How well do first-principles methods describe kesterite-type Cu2NiSnSe4?

Band gap: expt.: 1.1 eV (powder, diffuse reflectance) | calculated: GGA-PBEsol 0.00 eV; GGA-PBE 0.00 eV
Lattice constant a: expt.: 5.665 Å (powder X-ray diffraction) | calculated: GGA-PBEsol 5.54 Å
Lattice constant c: expt.: 11.34 Å (powder X-ray diffraction) | calculated: GGA-PBEsol 11.19 Å